compound	symmetry	system	theory	calculated band gap [eV]	observed
ZnSiO₃	Ibam	-	PBE+D3(BJ)	3.64	-
Na₆B₂Se₅S	P1	-	HSE06@PBE	3.11	-
K₂Be₂AsP	P6̄m2	(112̄0) face, 3.8 Å film	HSE06@PBE	2.22	-
BP	-	sheet	HSE06	1.40	-
brookite TiO2	Pbca	(010) surface, 13.9 Å film	PBE	2.28	bulk TiO2 (brookite, Pbca): band gap 3.0 eV
Ta2WNb3C3N3	P31m	-	WC	0.00	-
Ga₂TeSe	R3m	2D sheet, 2 layers	HSE06@PBE	1.63	GaTe0.5Se0.5 (alloy, monoclinic, C2/m): band gap 1.8 eV (nanostructure, photoluminescence)
Pd₆Te₅Se	R32	-	r2SCAN	0.00	-